DFT results

## Pt2Cu13 in P-1, (001) surface, 10.9 Å film
DFT-HSE06 results
theoretical energy band gap: 0.00 eV

## Cs2Rb2AgAu3S2Se2 in P1
DFT-r2SCAN results
theoretical energy band gap: 1.83 eV

## tetragonal MoCaO$_4$(110) slab in I4$_1$/amd, #141, d$_{slab}$ = 7.8 Å
DFT-HSE06 results
theoretical energy band gap: 5.30 eV
lab value: bulk MoCaO4 (tetragonal scheelite, I41/a): band gap 4.5 eV (single crystal, optical absorption)

## Mg3HfNi4 in P4/mmm, (110) surface, 10.9 Å film
HISS results
theoretical energy band gap: 0.00 eV

## monoclinic InIr in C2/m, #12
DFT-HSE06 results
theoretical energy band gap: 0.00 eV

## Zn$_2$CaSr$_3$, thin (110)-oriented layer, ~8 Å thick
WC results
theoretical energy band gap: 0.00 eV

## orthorhombic Zn$_2$Hg$_2$CdSe$_5$(010) slab in Imm2, #44, d$_{slab}$ = 8.3 Å
HISS results
theoretical energy band gap: 1.97 eV

## PdPt$_2$Sr$_6$, thin (10-10)-oriented layer, thickness t ≈ 13 Å (ordered-cell indices)
DFT-r2SCAN results
theoretical energy band gap: 0.00 eV

## monoclinic Al$_3$Cu$_7$(110) slab in C2/m, #12, d$_{slab}$ = 3.6 Å
DFT-HSE06 results
theoretical energy band gap: 0.00 eV

## monoclinic Cu$_2$Ni$_7$La$_3$(100) slab in C2/m, #12, d$_{slab}$ = 8.2 Å
DFT-HSE06 results
theoretical energy band gap: 0.00 eV

## monoclinic GaAgTe$_2$(010) slab in P2$_1$/c, #14, d$_{slab}$ = 8.2 Å
HISS+SOC results
theoretical energy band gap: 2.13 eV
lab value: bulk GaAgTe2 (chalcopyrite, I-42d): band gap 1.32 eV (298 K, direct)

## monoclinic Hf$_2$VSeS$_5$ in Cm, #8
DFT-HSE06 results
theoretical energy band gap: 0.79 eV

## orthorhombic PtY$_2$(001) slab in Pnma, #62, d$_{slab}$ = 13.1 Å
r2SCAN+D3(BJ)-ATM results
theoretical energy band gap: 0.00 eV

## tetragonal InCu$_3$Se$_4$(100) slab in I-42m, #121, d$_{slab}$ = 8.4 Å
DFT-HSE06 results
theoretical energy band gap: 0.00 eV

## Ba4InO, (001) film, about 9 Å thick (on the ordered crystal's own axes), with Ca for the outermost Ba
HSEsol results
theoretical energy band gap: 0.00 eV

## orthorhombic BiAsS$_3$(001) slab in Pnma, #62, d$_{slab}$ = 13.0 Å
DFT-HSE06 results
theoretical energy band gap: 1.55 eV

## Ca2RuGa in R3m
HSE03 results
theoretical energy band gap: 0.00 eV

## La3Y2Au3, (001) film, about 11 Å thick (on the ordered crystal's own axes)
DFT-HSE06 results
theoretical energy band gap: 0.00 eV

## tetragonal Cu$_3$AuPd$_2$(110) slab in P4/mmm, #123, d$_{slab}$ = 8.6 Å
DFT-r2SCAN results
theoretical energy band gap: 0.00 eV

## tetragonal AgZr$_4$Hf(110) slab in P4/mmm, #123, d$_{slab}$ = 6.6 Å
DFT-PBEsol results
theoretical energy band gap: 0.00 eV

## rhombohedral AuYO$_2$(11-20) slab in R-3m, #166, d$_{slab}$ = 12.4 Å
HISS results
theoretical energy band gap: 3.82 eV

## GaSiO3 in P-31m
vdW-DF2 results
theoretical energy band gap: 3.77 eV

## monoclinic GaBaLiP$_2$(100) slab in C2/m, #12, d$_{slab}$ = 5.4 Å
DFT-HSE06 results
theoretical energy band gap: 1.52 eV

## monoclinic Ni$_8$Pt$_2$Fe(100) slab in C2/m, #12, d$_{slab}$ = 6.2 Å
HISS results
theoretical energy band gap: 0.00 eV